Computed values

PBE0 run on Cu₂ZnSiSSe₃ [No. 8], +1.6% biaxial strain parallel to (001), zero out-of-plane strain finished: computed energy gap = 2.3 eV
PBEsol run on Cd₂STe [No. 31], P = 1 GPa finished: wavenumber of the lowest-lying optical phonon at the Brillouin zone centre (negative if imaginary) = 29.30 cm^-1
HSE06 run on La2Ir3Ga [R-3m] (remark: doubtful: it includes the strain energy of another functional's geometry) finished: formation energy from the elements = -0.8 eV atom⁻¹
PET-MAD-S 1.6 (machine-learned potential) run on CsRbK₂BeAs₂ [No. 160] finished: formation energy from the elements = -0.5 eV atom⁻¹
HSE06 run on 2H-SiC [P63mc], +1.5% biaxial strain in the (11-20) plane, other dimensions held finished: computed lowest direct bandgap = 5.046 eV; vs experimental value: unstrained SiC (cubic, F-43m): smallest direct gap = 6.0 eV (300 K)
PBEsol run on PbNbNO₂ [No. 108] finished: atomic volume = 14 A^3/atom
rev-vdW-DF2 run on Ba₂LaRuO₆ [No. 2], -0.5% equibiaxial strain in (100) (remark: not the ground state) finished: max. atomic spin moment m_s = 1.943 μ_B; vs experimental value: unstrained Ba2LaRuO6 (P-1): ordered moment = 1.96 μB (powder, for Ru, neutron diffraction)
r2SCAN run on Hf₂MoAg [No. 225] finished: bulk modulus B = 155 GPa
GFN1-xTB (tight binding) run on GaAl3As2PSb [Pm], +1% biaxial strain in the (001) plane finished: atomic volume = 23 A^3/atom
mBJ run on CaMgRb2I6 [Pm] finished: CBM effective mass = 0.72 m0
PET-OMat-S (machine-learned potential) run on TiWIr₆ [No. 123] finished: wavenumber of the lowest-lying optical phonon at the Brillouin zone centre (negative if imaginary) = 116.2 cm^-1
LDA run on Sc₃Ti₃In₂ [No. 38] (remark: doubtful: it includes the strain energy of another functional's geometry) finished: formation energy from the elements = -0.2 eV atom⁻¹
BEEF-vdW run on LaHfPd₂ [No. 123] (remark: doubtful) finished: mean magnitude of the group velocity on the Fermi surface = 3.688 10⁵ m/s
PBEsol run on Mo2Ru3Ag2Rh [Amm2] finished: mean density of states in a window of roughly ±0.2 eV centred on E_F = 0.711 states/eV per atom, Hill-averaged shear modulus G_H = 107.4 GPa, VRH Young's modulus = 281.6 GPa, Poisson's ratio (Voigt–Reuss–Hill average) = 0.311, polycrystalline longitudinal sound velocity = 5.792 km/s, S-wave velocity of the polycrystalline material = 3.035 km/s
HSE06 run on BeCd3Se4 [P-43m] finished: atomic volume = 25 A^3/atom
r2SCAN run on Sr2MnSeO6 [I4/m] (remark: not the ground state; without LO-TO splitting) finished: maximum zone-center phonon frequency (no LO-TO splitting) = 598 cm^-1
DD-PBE0 run on zinc-blende ZnS, +2% equibiaxial strain in (110) finished: computed lowest direct bandgap = 3.129 eV; vs experimental value: unstrained ZnS (sphalerite, F-43m): band gap = 3.6 eV (at Γ)
LDA run on GaAl3InBAs6 [Cm] (remark: doubtful: the gap is so narrow that the bands may be inverted) finished: CBM effective mass = 0.08 m0
SCAN run on K3BrI2 [P-3m1] (remark: doubtful: it includes the strain energy of another functional's geometry) finished: formation energy from the elements = -1.9 eV atom⁻¹
r2SCAN run on TiCo₂In [No. 225] (remark: doubtful) finished: a = 6.051 Å, calculated density = 8.413 g cm⁻³, mean nearest-neighbor separation = 2.620 Å
PBEsol run on BaLi₃ [No. 47], in the BaMg₃ lattice (remark: doubtful) finished: mean density of states in a window of roughly ±0.2 eV centred on E_F = 0.803 states/eV per atom, mean magnitude of the group velocity on the Fermi surface = 3.686 10⁵ m/s
HSE06 run on TiNbRu₃Ga [No. 38], under uniaxial strain of +3% in the [001] direction, other dimensions fixed finished: mean density of states in a window of roughly ±0.2 eV centred on E_F = 0.102 states/eV per atom, strain energy E_s = 15.76 meV/atom, uniaxial stress (tension positive) = 11.31 GPa
LDA run on RuCo₂Ga [No. 225] finished: max. atomic spin moment m_s = 1.287 μ_B
MACE-MPA-0 (machine-learned potential) run on AgTlTe [No. 187] finished: formation energy from the elements = -0.2 eV atom⁻¹; vs experimental value: AgTlTe (Pnma): formation enthalpy = -64 kJ/mol (at 298 K, by electromotive force measurements)